Calculated properties

| Crystal | Symmetry | System | Theory | Remark | Result | expt. |
|---|---|---|---|---|---|---|
| CdZnTe2 | P-4m2 | -1.2% biaxial strain in the (110) plane | PET-OMat-S (machine-learned potential) | - | lowest Γ-point phonon frequency excluding acoustic modes (imaginary reported as negative) 42.54 cm^-1 | - |
| Ba₂NbTiO₆ | P4/mmm, #123 | +2% biaxial strain in the (110) plane | PBEsol | - | lattice strain perpendicular to the (110) planes -1.304 % | - |
| BP | Fm-3m | - | r²SCAN | - | DOS within ~0.2 eV of E_F 0.344 states/eV per atom; mean Fermi speed 11.87 10⁵ m/s | - |
| Ag₂HCl | R3̄m, #166 | - | PBE | - | calculated smallest direct gap 0.403 eV | - |
| BiFe₂AlO₆ | R3, #146 | -2.4% biaxial strain in the (0001) plane, other dimensions held | SCAN | - | magnetization M 0.00 μB per atom | - |
| MgCdSn2P4 | I-4 | +1% biaxial strain in the (001) plane | HSE06@PBE | - | calculated bandgap 1.55 eV | - |
| In₂Ga₂Sb₃As | R3m, #160 | - | PBEsol | - | volume per atom 30.0 Å³/atom | - |
| SnSiO4 | P2 | +3% uniaxial strain along [100], other dimensions held | PBEsol | - | calculated bandgap 2.08 eV | - |
| CaY₂CrO₆ | R3̄, #148 | - | AM05 | - | DOS within ~0.2 eV of E_F 0.563 states/eV per atom; DOS spin polarization near E_F 100 %; maximum local spin moment 1.912 μ_B | - |
| VNbO₄ | Cmmm, #65 | - | LDA | - | DOS within ~0.2 eV of E_F 0.605 states/eV per atom; DOS spin polarization near E_F 78.83 %; maximum local spin moment 1.170 μ_B | - |
| Ge₂SiN₄ | I4̄2d, #122 | -1% biaxial strain in the (001) plane | PBEsol | - | volume per atom 10.6 Å³/atom | - |
| AlBN₂ | R3m, #160 | - | PET-OMat-S (machine-learned potential) | without LO-TO splitting | highest phonon wavenumber at q = 0 (without LO–TO splitting) 1001 cm^-1 | - |
| NbSSe | P6̄m2, #187 | -3% uniaxial strain along [0001] | PBE+D3(BJ) | - | lattice parameter a 3.368 angstrom; cell parameter along the c axis 22.98 angstrom; D_calc 5.999 g/cc; mean NN distance 2.514 angstrom; shortest Nb nearest-neighbour distance 2.459 angstrom; longest center-to-vertex distance in the Nb coordination polyhedron 2.590 angstrom | - |
| Au₄N₃Cl₃ | C2, #5 | - | PET-MAD-S 1.6 (machine-learned potential) | - | formation energy 0.73 eV/atom | - |
| BaFeO₃ | Pm3̄m, #221 | +2.25% shear strain between [001] and [110] | HSE06 | - | calculated bandgap 0.00 eV | - |
| InAlAsP | Pmm2 | -3% biaxial strain in the (001) plane, other dimensions held | PBEsol | - | mean NN distance 2.400 angstrom; shortest As nearest-neighbour distance 2.409 angstrom; longest center-to-vertex distance in the As coordination polyhedron 2.550 angstrom | - |
| CaSn₂CdO₄ | Pm, #6 | at 1.5 GPa | PBE | - | volume per atom 18.8 Å³/atom | - |
| SiGe | Cm, #8 | +1.2% biaxial strain in the (001) plane | LDA | - | calculated bandgap 0.37 eV | Si0.5Ge0.5 (alloy, amorphous): optical gap 1.43 eV (film, hydrogenated a-Si,Ge:H, about 50 at.% Ge, magnetron sputtered, Tauc plot) |
| Ta₂CrC₂ | R3̄m, #166 | spins alternating (11-20) planes | PW91 | - | magnetization M 0.00 μB per atom | - |
| Sc₅Al₂N₇ | C2/m, #12 | - | PET-OMat-S (machine-learned potential) | - | lowest Γ-point phonon frequency excluding acoustic modes (imaginary reported as negative) 115.3 cm^-1 | - |
| gamma-GeTe | Pnma | - | PBEsol | doubtful | volume per atom 26.5 Å³/atom | GeTe (Fm-3m): volume 26.81 Å³/atom (diffraction) |
| Ta₂CN | P6̄m2, #187 | - | optB88-vdW | - | lowest Γ-point phonon frequency excluding acoustic modes (imaginary reported as negative) 123.5 cm^-1 | - |
| In₄P₂AsSb | R3m, #160 | +1.6% biaxial strain in the (0001) plane | PBE | - | lattice strain perpendicular to the (0001) planes -0.879 % | - |
| Ga₂TeSe | P6̄m2, #187 | - | PET-OMAD-S+D3(BJ) (machine-learned potential) | - | lowest Γ-point phonon frequency excluding acoustic modes (imaginary reported as negative) 15.09 cm^-1 | - |
| Mo₃S₄Se₂ | - | two-dimensional crystal, -0.5% biaxial strain in its plane | SevenNet-0 (machine-learned potential) | - | lowest Γ-point phonon frequency excluding acoustic modes (imaginary reported as negative) 73.41 cm^-1 | - |
| In₃GaPAs₃ | Pmm2, #25 | -1.5% uniaxial strain along [100] | PBEsol | - | volume per atom 25.9 Å³/atom | - |
| Mg₃ZnO₄ | Pm3̄m, #221 | -0.5% uniaxial strain along [110] | PBE+D3 | - | volume per atom 9.7 Å³/atom | - |
| HfW₂TiO₈ | Pm, #6 | - | PBEsol | - | formation energy -2.59 eV/atom | - |
| Cd4As2S | P3m1 | - | PBE | - | volume per atom 30.3 Å³/atom | - |
| SrBeTiPb2 | P4/nmm | on the lattice of CaBeTiPb2 | PBE | doubtful | magnetization M 0.30 μB per atom | - |
| NbWMo₂ | Fm3̄m, #225 | - | SevenNet-0 (machine-learned potential) | - | isotropic shear modulus μ (Hill approximation) 40.61 GPa; Young's modulus (Voigt–Reuss–Hill average) 115.7 GPa; elastic tensor component C11 314.6 GPa; elastic tensor component C12 228.1 GPa; elastic tensor component C44 38.95 GPa; Poisson's ratio ν_H in the Hill approximation 0.425 | - |
| Ni3Si | Pm-3m | +1.2% biaxial strain in the (111) plane | GFN1-xTB (tight binding) | - | lowest Γ-point phonon frequency excluding acoustic modes (imaginary reported as negative) -72.64 cm^-1 | - |